First-principles data

HfNbC2 [P4/mmm], (110) surface, 6.8 Å film | DFT-PBEsol | density of states within about 0.2 eV of the Fermi level 0.268 states/eV per atom
trigonal CdZn₅S₆ [No. 156], neutral sulfur vacancy (VS) (site 1 of 6), 36-atom cell, chemical potentials of the pure elements | SevenNet-l3i5+D3(BJ) (machine-learned potential) | defect formation energy 4.20 eV
L12 MgAg₃ | DFT-PBEsol | lattice constant a 4.079 Å | density 8.511 g/cm³ | mean distance to the nearest neighbour 2.884 Å | shortest distance between two atoms 2.884 Å; vs measured: a = 4.109 Å (diffraction)
vacancy-ordered double perovskite Cs₂HfCl₆ | PET-MAD-S 1.6 (machine-learned potential) | energy of formation -2.35 eV/atom